galena (PbS) ((111)-plane biaxial strain: +1%) was studied in WC, where its mean atomic volume equals 26.3 Å³/atom. Measurements on unstrained PbS (Fm-3m) find a volume of 25.91 Å³/atom (150 K, diffraction).
Within PET-OMat-S (machine-learned potential), tetragonal CaCu2GaSi (space group I4mm, #107) is found to have a mean atomic volume of 17.2 Å³/atom.
rock salt CrN was studied in LDA (remark: doubtful), where its mean atomic volume equals 8.0 Å³/atom. Measurements on it find a volume of 8.92 Å³/atom (diffraction).
Within MACE-MPA-0+D3(BJ) (machine-learned potential), monoclinic InSbSeTe2 (space group C2/m, #12) (ε_[010] = +3%, uniaxial) is found to have a mean atomic volume of 29.8 Å³/atom.
Within MACE-MPA-0 (machine-learned potential), tetragonal Ta2Al (space group I4/mmm, #139) is found to have a mean atomic volume of 17.2 Å³/atom.
orthorhombic Cs2Pd2PtSe4 (space group Fmmm, #69) ((010)-plane biaxial strain: +0.75%) was studied in r²SCAN+D3(BJ), where its mean atomic volume equals 28.6 Å³/atom.
tetragonal Cu4Sn (space group I4/m, #87) ((001)-plane biaxial strain: +0.8%) was studied in mBEEF, where its mean atomic volume equals 13.4 Å³/atom.
Within PET-OMAD-S (machine-learned potential), LuNbGe4 (space group Amm2) is found to have a mean atomic volume of 17.7 Å³/atom.